r2SCAN+U predicts that Nd2CoAlO6 (P21/m) has a volume of 10.7 Å³ per atom. As measured, RbF (Fm-3m) has a volume of 22.43 Å³/atom (diffraction). r2SCAN+rVV10 predicts that cubic rubidium fluoride (Pm-3m, cubic) has a volume of 18.7 Å³ per atom. r²SCAN gives Ba5Ac2Nb16O40 (P2/m) a volume of 13.8 Å³ per atom. r2SCAN+rVV10 predicts that KBa2AgO4 (I4/mmm) has a volume of 17.5 Å³ per atom. As measured, NaMgF3 (Pnma) has a volume of 11.23 Å³/atom (225 K, diffraction). r2SCAN+rVV10 gives cubic perovskite sodium magnesium trifluoride a volume of 11.6 Å³ per atom. r2SCAN+rVV10 gives NaTlBr4 (I-42m) a volume of 35.0 Å³ per atom. r2SCAN+rVV10 predicts that K2NiF4-type K2MgF4 has a volume of 14.4 Å³ per atom. r²SCAN predicts that hexagonal ScReC2 (P6_3/mmc, hexagonal) has a volume of 10.7 Å³ per atom. r²SCAN predicts that orthorhombic caesium perrhenate (Pnma, orthorhombic) has a volume of 20.6 Å³ per atom. r²SCAN gives orthorhombic K3TlF4 (Fmm2, orthorhombic) a volume of 19.7 Å³ per atom. r2SCAN+rVV10 gives SrC4O4 (P4/m) a volume of 12.9 Å³ per atom. r2SCAN+rVV10 predicts that hexagonal K2Ga3Se4 (P-6m2, hexagonal) has a volume of 27.3 Å³ per atom.